Compound	Symmetry	Case	experimental value	Functional	Volume [A^3/atom]
NiZn5O6	P3m1	+1% biaxial strain in the (0001) plane	-	CHGNet 0.3.0 (machine-learned potential)	12.5
InGa2N3	I-4m2	-	-	GGA-PBEsol	12.6
inverse perovskite PbCa$_{3}$O	-	-	volume = 22.77 Å³/atom (diffraction)	GGA-PBEsol	22.2
monoclinic In$_{8}$P$_{7}$As	Cm, No. 8	under biaxial strain of -1% in the (010) plane	-	PET-MAD-S 1.6 (machine-learned potential)	25.7
rhombohedral FeMgO$_{2}$	R$\bar{3}$m, No. 166	-	-	GGA-PBEsol	9.5
monoclinic NbTaPdSe$_{6}$	Cm, No. 8	-	-	rVV10	23.0
HgCdSTe	P3m1	+1.5% uniaxial strain along [11-20]	-	Stillinger-Weber (force field)	29.2
monoclinic Al$_{2}$Sc$_{5}$P$_{7}$	C2/m, No. 12	-	-	vdW-DF-cx	17.9